| compound | symmetry | case | measured | functional | remark | result |
|---|---|---|---|---|---|---|
| Sc3AlN4 | Pmmm | neutral Al-on-Sc antisite (site 2 of 2), under +0.75% of biaxial strain in the (100) plane ({110} on the underlying cubic axes), 32-atom cell | - | HSE06 hybrid DFT | - | theoretical largest gap near EF 1.496 eV; theoretical occupied-unoccupied gap 1.496 eV |
| CdS | I-4m2 | under +2% of biaxial strain in the (001) plane | unstrained CdS (wurtzite, P63mc): band gap = 2.5 eV | HSE06 hybrid DFT | - | theoretical largest gap near EF 1.928 eV; theoretical occupied-unoccupied gap 1.928 eV |
| Mo2Se3Te | Pmn21, no. 31 | - | Mo2Se3Te (alloy, P63/mmc): optical gap = 1.42 eV (1 layer, photoluminescence peak) | HSEsol | - | theoretical largest gap near EF 1.156 eV; theoretical occupied-unoccupied gap 1.156 eV |
| AgAuF4 | I4/mcm, no. 140 | Na_Ag defect, 1 in every 4 substituted | - | DFT-LDA | - | theoretical largest gap near EF 0.872 eV |
| Sn3N4 | P31c, no. 159 | V_Sn⁰ defect (site 1 of 2), supercell size: 28 atoms | undoped Sn3N4 (γ, spinel, Fd-3m): band gap = 1.55 eV | HSE06 hybrid DFT | - | theoretical largest gap near EF 0.625 eV; theoretical occupied-unoccupied gap 0.428 eV; net magnetic moment of the simulation cell (spin only) 4 μB; highest spin magnetic moment among all atomic sites 0.995 μB |
| GaAlN2 | Cm, no. 8 | Cd_Al defect (site 2 of 3), 1 in every 9 substituted | - | HSEsol | - | theoretical largest gap near EF 2.996 eV; theoretical occupied-unoccupied gap 0.000 eV; net magnetic moment of the simulation cell (spin only) 1 μB; highest spin magnetic moment among all atomic sites 0.238 μB |
| Na7Al3O8 | P-1, no. 2 | V_Al⁰ defect (site 3 of 3), supercell size: 36 atoms | - | HSE06+D3(BJ) | - | theoretical largest gap near EF 1.471 eV; theoretical occupied-unoccupied gap 0.890 eV; net magnetic moment of the simulation cell (spin only) 3 μB; highest spin magnetic moment among all atomic sites 0.734 μB |
| alpha-quartz GeO2 | P3121 | neutral Cu interstitial, 27-atom cell | undoped GeO2 (hexagonal, quartz type, P3121): band gap = 6.6 eV | PBE+D3(BJ) | - | theoretical largest gap near EF 0.831 eV; theoretical occupied-unoccupied gap 0.000 eV |
| LaH2F | P6/mmm, no. 191 | - | - | r2SCAN meta-GGA | - | theoretical largest gap near EF 2.800 eV; theoretical occupied-unoccupied gap 2.800 eV |
| ilmenite-type ZnGeO3 | - | - | - | PBE0@PBE | - | theoretical largest gap near EF 4.668 eV; theoretical occupied-unoccupied gap 4.668 eV |
| rocksalt CaS | Fm-3m, no. 225 | - | band gap = 4.43 eV (NaCl type, single crystal, 2 K, indirect, X conduction band to Γ valence band) | TPSS | - | theoretical largest gap near EF 2.383 eV; theoretical occupied-unoccupied gap 2.383 eV |
| CdPtF6 | R-3, no. 148 | - | - | r2SCAN meta-GGA | - | theoretical largest gap near EF 2.825 eV; theoretical occupied-unoccupied gap 2.825 eV |
| Cu2O | Pn-3m, no. 224 | P_O defect, 1 in every 8 substituted | undoped Cu2O (cuprite, Pn-3m): band gap = 2.2 eV | HSE06 hybrid DFT | doubtful | theoretical largest gap near EF 1.602 eV; net magnetic moment of the simulation cell (spin only) 0.999 μB |
| NbN | I41md, no. 109 | Ta_Nb defect, 1 in every 18 substituted | undoped NbN (δ, cubic, Fm-3m): band gap = 0 eV (a metal, no gap) | rev-vdW-DF2 | - | theoretical largest gap near EF 0.332 eV; theoretical occupied-unoccupied gap 0.332 eV |
| MoWS3Se | P3m1, no. 156 | - | - | DFT (PBE) | - | theoretical largest gap near EF 0.710 eV; theoretical occupied-unoccupied gap 0.710 eV |
| normal spinel Zn2SnO4 | Fd-3m, no. 227 | - | - | DFT (PBE) | - | theoretical largest gap near EF 0.927 eV; theoretical occupied-unoccupied gap 0.387 eV |
| GeTi3O8 | C222, no. 21 | N_O defect (site 1 of 3), 4.17% N doping | - | PBE0 | doubtful | theoretical largest gap near EF 3.010 eV |
| Sn2GeSiO8 | Cmmm, no. 65 | Bi_Sn defect, 1 in every 4 substituted | - | HSEsol | - | theoretical largest gap near EF 1.140 eV; theoretical occupied-unoccupied gap 0.000 eV |
| GeSi7 | C2/m, no. 12 | - | - | WC | - | theoretical largest gap near EF 0.488 eV; theoretical occupied-unoccupied gap 0.488 eV |
| Mo4S4Se3Te | Pm | - | - | r2SCAN meta-GGA | - | theoretical largest gap near EF 0.661 eV; theoretical occupied-unoccupied gap 0.661 eV |
| MgAl7P8 | P-4m2, no. 115 | dopants on mutually distant sites | - | DFT (PBEsol) | doubtful: the moment doesn't fit the electron count, so bands are partly filled on this k-mesh | theoretical largest gap near EF 1.317 eV; theoretical occupied-unoccupied gap 0.000 eV |
| HfSiC2 | P3m1, no. 156 | P_C defect (site 3 of 6), 16.7% P doping | - | HSE06 hybrid DFT | doubtful | theoretical largest gap near EF 1.021 eV; net magnetic moment of the simulation cell (spin only) 0.040 μB; highest spin magnetic moment among all atomic sites 0.011 μB |
| GaAl2As3 | P3m1, no. 156 | - | - | DFT (PBE) | - | theoretical largest gap near EF 0.944 eV; theoretical occupied-unoccupied gap 0.944 eV |
| InAl2P3 | I-4m2 | Cd substituting for In, 1 in 5 | - | PBE+D3(BJ) | - | theoretical largest gap near EF 1.514 eV; theoretical occupied-unoccupied gap 0.000 eV |